DFT results

rutile-type ZrO2 (P42/mnm), -0.75% biaxial strain in the (001) plane by DFT-PBEsol -> strain normal to the (001) plane 0.504 %
Ca3SiS (Pm-3m) by AM05 -> volume 27.7 Å³/atom
Al₃Ga₂BN₆ (Cm) by DFT (r2SCAN) -> calculated band gap 3.74 eV
Ba3Sn2TiO9 (P4/mmm) by MACE-MPA-0 (machine-learned potential) -> bulk modulus 141 GPa
NiCo₂Ti₃Si₃ (Amm2), uniaxially strained by -1.5% along [100] by DFT-PBEsol -> longest distance from Ti to its first shell of neighbours 3.126 Å, mean transverse strain 0.536 %
NiCo₂FeB₄ (Pm) by DFT (r2SCAN) -> net magnetic moment 0.10 μB/atom
ordered SnZr₀.₅Ti₀.₅O₃ (Fm-3m) by DFT (LDA) -> calculated smallest direct gap 1.663 eV
Pb₂Si₂Ge₃C (Fmm2) by PET-OMat-S (machine-learned potential) -> volume 23.5 Å³/atom
CrBaO₂ (P4/mmm), -3% biaxial strain parallel to (001) by PET-OMat-S (machine-learned potential) (remark: doubtful: it relaxed to a cell whose proportions differ from the given one's by over 8%) -> energy relative to the unstrained cell 25.22 meV/atom, mean in-plane stress, positive in tension -8.464 GPa
rock-salt ScP (Fm-3m) by DFT-PBE -> volume 18.8 Å³/atom; vs expt.: volume 18.74 Å³/atom (diffraction)
NiAs-type manganese monoselenide by DFT (LDA) (remark: without LO-TO splitting) -> highest zone-center phonon frequency 198 cm-1
barium calcium tungsten oxide (I4/m) by DFT-PBE -> calculated smallest direct gap 2.912 eV; vs expt.: band gap 3.6 eV (powder, diffuse reflectance)
Sn₅CdO₆ (Cm) by vdW-DF (remark: doubtful: it includes the strain energy of another functional's geometry) -> formation energy -1.22 eV/atom
Sb₂SeTe₂, atomically thin sheet, +3% uniaxial strain along the shortest lattice vector, other dimensions fixed by DFT-PBE -> calculated smallest direct gap 0.825 eV
TiPtNi2Si4 (Pm) by DFT (LDA) (remark: doubtful: it includes the strain energy of another functional's geometry) -> formation energy -0.49 eV/atom
Co₃Ir (Pm-3m) by PET-OMat-S (machine-learned potential) (remark: without LO-TO splitting) -> highest zone-center phonon frequency 205 cm-1
Nb₂TaCrN₄ (R-3m) by MACE-MPA-0 (machine-learned potential) -> volume 10.3 Å³/atom
RuCoGeSi (Pmn2₁) by TPSS -> calculated band gap 0.00 eV
Bi₂Ag (R-3m), fixed AgIn₂ cell by DFT-PBE -> resistivity times mean free path, ρλ (in the basal plane) 6.971 10⁻¹⁶ Ω m², resistivity times mean free path, ρλ (along c) 11.01 10⁻¹⁶ Ω m²
Pb2ZrHfO6 (P4/mmm) by HSEsol -> calculated smallest direct gap 3.391 eV
Co₈Ta₃Ti (P-4m2) by DFT-PBEsol -> formation energy -0.28 eV/atom
Pb₇SiC₈ (P3m1) by WC -> density of states within about 0.4 eV of the Fermi level 0.216 states/eV per atom
CoMnCs₂F₆ (P4/mmm) by PBE+U -> lattice constant a 4.347 Å, lattice constant c 8.666 Å
NaTiV2O6 (Cm) by DFT-PBEsol -> density 3.744 g/cm³, mean distance to the nearest neighbour 1.960 Å, lattice constant a 13.62 Å, lattice constant b 2.947 Å, lattice constant c 6.394 Å, β of the conventional cell 111.8 °